PBE run on lithium nickel oxide (LiNiO2) (C2/m), (100) surface plane, slab thickness = 7.2 Å finished: net magnetic moment = 0.2 μB per atom
LDA run on ordered FeSe0.5Te0.5 (Pmmn), (100) surface plane, slab thickness = 7.8 Å finished: net magnetic moment = 0.5 μB per atom
r2SCAN run on SnMnCa (P4/nmm), (100) surface plane, slab thickness = 4.4 Å (remark: not the ground state) finished: net magnetic moment = 1.5 μB per atom
PBEsol run on dicobalt carbide (Co2C) (Pnnm), (100) surface plane, slab thickness = 8.6 Å finished: net magnetic moment = 0.3 μB per atom
r²SCAN+rVV10 run on Al2YGdO6 (R32) finished: net magnetic moment = 0.7 μB per atom
PBEsol run on FeCo2Ni2 (C2/m), (100) surface, 14.2 Å film finished: net magnetic moment = 1.5 μB per atom
PBE run on Au2Ti (I4/mmm), (001) surface plane, slab thickness = 8.5 Å finished: net magnetic moment = 0.2 μB per atom
PBEsol run on NiCoSi (F-43m), (110) surface plane, slab thickness = 3.8 Å finished: net magnetic moment = 0.5 μB per atom
LDA run on MnTiSb2 (P-3m1), (11-20) surface, 4.0 Å film finished: net magnetic moment = 1.1 μB per atom
PBE run on antiperovskite GaMn3C (Pm-3m) finished: net magnetic moment = 0.8 μB per atom [expt.: saturation moment per atom = 0.6622 μB (powder, in a saturating field, 4.2 K, high-field magnetisation)]
RPBE run on L10 iron palladium (P4/mmm) finished: net magnetic moment = 1.6 μB per atom [expt.: FePd (alloy, Fm-3m): saturation moment per atom = 1.685 μB (magnetic induction)]
r2SCAN run on Cr2SbBr2I (Pmm2), nanosheet, 2-layer-thick film finished: net magnetic moment = 1.1 μB per atom